Formula & Symmetry & Case & observed & Method & Remark & Result \\
\hline
(001)-oriented CaCoF$_4$ surface & I4$_1$/a, No. 88 & 10.9-Å-thick slab & - & PBEsol+U & doubtful: it includes the strain energy of another functional's geometry & γ$_{surf}$ 0.73 J m⁻² \\
IrIn$_2$O$_6$ & P4$_2$/mnm, No. 136 & - & - & DFT-PBEsol & - & magnetic moment 0.02 μB per atom \\
RuCu$_3$Al$_6$ & P3m1, No. 156 & $\mathrm{Fe_{Al}}$ (site 3 of 6), 1/24 substitution & - & DFT-PBEsol & - & DOS within ~0.4 eV of E$_F$ 0.281 states/eV per atom; degree of spin polarisation around E$_F$ -8.37 %; net spin magnetic moment per cell 3.119 Bohr magnetons; highest spin magnetic moment among all atomic sites 2.748 Bohr magnetons \\
(100)-oriented La$_3$Fe$_2$B$_2$N$_3$ surface & I4/mmm, No. 139 & 7.3-Å-thick slab & - & DFT (LDA) & - & E$_{vac}$ − E$_F$ 2.78 eV \\
LaYAl2 & P4/mmm & - & - & optB88-vdW & - & DOS within ~0.4 eV of E$_F$ 0.502 states/eV per atom \\
RbAlF$_2$Cl$_2$ & P4/mmm, No. 123 & - & - & PET-MAD-S 1.6 (machine-learned potential) & - & elastic constant C$_{44}$ 33.61 GPa; Poisson's ratio (Voigt–Reuss–Hill average) 0.228; longitudinal wave speed c$_L$ in a polycrystal 5.752 km s⁻¹; transverse sound velocity v$_t$ of the polycrystalline aggregate 3.413 km s⁻¹; θ$_D$^el 420.3 K \\
(100)-oriented PtAu surface & Cmmm, No. 65 & 9.7-Å-thick slab & - & DFT (LDA) & - & γ$_{surf}$ 2.46 J m⁻² \\
(110)-oriented Ti$_4$TaFe$_5$ surface & P4/mmm, No. 123 & 4.2-Å-thick slab & - & DFT-PBEsol & - & γ$_{surf}$ 2.60 J m⁻² \\
rhombohedral NdOF & - & - & - & LDA (VWN) & - & highest spin magnetic moment among all atomic sites 2.988 Bohr magnetons \\
Ni2DyGe2 & I4/mmm & - & - & PBEsol+DMFT & - & largest long-lived d-shell local moment in the paramagnetic state 0.086 Bohr magnetons; largest equal-time local magnetic moment of any d shell 0.988 Bohr magnetons \\
ScMnF$_5$ & C2/c, No. 15 & $\mathrm{Sb_{Mn}}$, 1/4 substitution & - & DFT (r2SCAN) & - & net spin magnetic moment per cell 16 Bohr magnetons; highest spin magnetic moment among all atomic sites 4.386 Bohr magnetons \\
monoclinic YNbO$_4$ & - & $\mathrm{Ag_{Nb}}$, 1/4 substitution & undoped YNbO4 (monoclinic fergusonite, C2/c): band gap 4.56 eV (powder, 300 K, diffuse reflectance) & DD-PBE0 & doubtful & theoretical max. energy gap near E$_F$ 2.752 eV \\